crystal, symmetry, system, experiment, functional, remark, result
LaZnSi, P63/mmc, -, -, r²SCAN, -, lattice parameter along the a axis 4.208 Å; lattice parameter c 17.67 Å
PbZnS2, P3m1, "Se substituting for S (site 4 of 4), 1 in 16", -, r2SCAN+D3(BJ), -, lattice parameter along the a axis 3.868 Å; lattice parameter c 15.24 Å; ⟨d⟩ from the doped site to its 3 NNs 2.744 Å; change in cell volume per atom 0.446 %
HgZn4S4Te, "Cm, No. 8", -, -, PBEsol, -, lattice parameter along the a axis 6.773 Å; lattice constant b 3.915 Å; lattice parameter c 16.65 Å; ρ_calc 5.450 g cm⁻³; average nearest-neighbor distance 2.381 Å; average distance between S and its 4 nearest neighbours 2.366 Å
Ir5RhPt2Al8, "Fmmm, No. 69", -, -, r²SCAN, "doubtful: the k-mesh, or the interpolation on it, may be too coarse", lattice parameter along the a axis 6.513 Å; lattice constant b 8.193 Å; lattice parameter c 16.39 Å
L1₁-ordered PtCu, -, "Pt-site Cd (Cd_Pt), with 6.25% cadmium", -, r²SCAN, -, lattice parameter along the a axis 2.733 Å; lattice parameter c 12.73 Å; ⟨d⟩ from the doped site to its 12 NNs 2.721 Å; change in cell volume per atom 0.887 %
1T-hafnium disulfide, -, "Hf-site Gd (Gd_Hf), 1 of 9 replaced", -, rVV10, -, lattice parameter along the a axis 3.717 Å; lattice parameter c 5.760 Å; ⟨d⟩ from the doped site to its 6 NNs 2.726 Å; change in cell volume per atom 1.085 %
9R-BaRuO3, R-3m, "In substituting for Ru (site 1 of 2), 1 in 6", -, r²SCAN, -, lattice parameter along the a axis 5.765 Å; lattice parameter c 22.08 Å; ⟨d⟩ from the doped site to its 6 NNs 2.158 Å; change in cell volume per atom 2.927 %
NaHg2GaO4, "I-42m, No. 121", -, -, PBEsol, -, lattice parameter along the a axis 5.247 Å; ρ_calc 7.573 g cm⁻³; average nearest-neighbor distance 2.018 Å; average distance between Hg and its 4 nearest neighbours 2.252 Å
In4Al4P3As5, "Cm, No. 8", -, -, HSE06, -, lattice parameter along the a axis 13.60 Å; lattice constant b 4.100 Å; lattice parameter c 14.26 Å
CsTe2O6, "Fd-3m, No. 227", -, "a = 10.321 Å (233 K, diffraction)", r²SCAN, -, lattice parameter along the a axis 10.45 Å
Cu2SiTe3, "Cc, No. 9", "Te-site Sb (Sb_Te) (site 3 of 3), 1 of 18 replaced", -, r²SCAN, -, lattice parameter along the a axis 7.244 Å; lattice constant b 12.56 Å; lattice parameter c 7.249 Å; ⟨d⟩ from the doped site to its 4 NNs 2.518 Å; change in cell volume per atom -0.192 %
Y3RuI3, P21/m, -, -, r²SCAN, -, lattice parameter along the a axis 8.797 Å; lattice constant b 4.235 Å; lattice parameter c 12.29 Å
PtRh4, "I4/m, No. 87", -, -, r²SCAN, -, lattice parameter along the a axis 6.051 Å; lattice parameter c 3.831 Å; ρ_calc 14.37 g cm⁻³; average nearest-neighbor distance 2.685 Å; average distance between Pt and its 12 nearest neighbours 2.712 Å
La3TiAl2O9, Cmmm, -, -, r²SCAN, -, lattice parameter along the a axis 5.410 Å; lattice constant b 16.27 Å; lattice parameter c 3.867 Å
CuHg2GaTe4, "I-4, No. 82", -, -, r²SCAN, -, lattice parameter along the a axis 6.325 Å; lattice parameter c 12.44 Å
Ag3Cu, "P4/nmm, No. 129", -, -, r²SCAN, -, lattice parameter along the a axis 2.871 Å; lattice parameter c 15.36 Å